DFT results

RPA@PBEsol gives Fe7Co in I4/mmm (remark: doubtful: it includes the strain energy of another functional's geometry) an E_f of -0.01 eV/atom.
r²SCAN predicts that Sr3Si2O7 in I4/mmm has an E_f of -3.07 eV/atom.
AM05 predicts that Co2FeAl in Fm-3m has an E_f of -0.34 eV/atom. As measured, Co2FeAl (alloy, Pm-3m) has a formation enthalpy of -90 kJ/mol, or -0.2332 eV/atom (298 K, high-temperature direct synthesis calorimetry).
GGA-PBEsol predicts that BaTaNO2 in Imma has an E_f of -2.52 eV/atom.